At the hybrid DFT (HSE06) level, ZnHgCdTe3 in #156 shows a theoretical band gap E_g of 0.5 eV. Experiment gives VFeO4 (P-1) an ordered moment of 4.51 μB (for Fe, the largest of three sites, along the ellipse's major axis, at 2 K, by neutron diffraction). At the DFT (PBE) level, VFeO4 in #63 (remark: not the ground state) shows a maximum local spin moment of 3.963 Bohr magnetons. At the HSE06@PBE level, a nanosheet of MoSSe (remark: doubtful) shows a conduction band minimum below the vacuum level of 3.1 eV. At the DFT (PBE) level, Al2GaLuO6 in #146 shows a Debye characteristic temperature from elastic data of 559.0 K. According to MACE-MPA-0 (machine-learned potential), TiTaNbC3 in P3m1 (+0.75% biaxial strain in the (10-10) plane) has a volume per atom of 11 Å^3/atom. At the HSE06@PBE level, PbSiF6 in #148 (-0.5% biaxial strain in the (10-10) plane) shows a theoretical band gap E_g of 7.2 eV. At the PBE+D3 level, InGa4N5 in #166 (remark: doubtful) shows a m_h* (harmonic average over directions) of 0.620 mₑ. At the DFT (PBE) level, Ni2Pt3Co3 in #160 shows a magnetic moment per atom of 0.9 μ_B/atom. According to DFT (PBEsol), Al6Cu2AgCo in #156 (+1.6% uniaxial strain along [0001], other dimensions held) has an electronic density of states near the Fermi level (within about 0.2 eV) of 0.214 states/eV per atom and a σ (uniaxial, tension positive) of 3.920 GPa. According to hybrid DFT (HSE06), BiMn2ScO6 in R3 (-2.4% biaxial strain in the (0001) plane, other dimensions held) has a maximum local spin moment of 4.275 Bohr magnetons. According to PET-MAD-S 1.6 (machine-learned potential), NaHg3 in Pm-3m has a VRH shear modulus G of 4.93 GPa, an E_VRH of 13.88 GPa, a c11 of 27.44 GPa, a c12 of 23.51 GPa, a c44 of 8.97 GPa and a Voigt-Reuss-Hill Poisson ratio ν_VRH of 0.407. According to DFT (PBEsol), ZrHf3CN3 in #160 (+1% uniaxial strain along [0001]) has an electronic density of states near the Fermi level (within about 0.2 eV) of 0.290 states/eV per atom.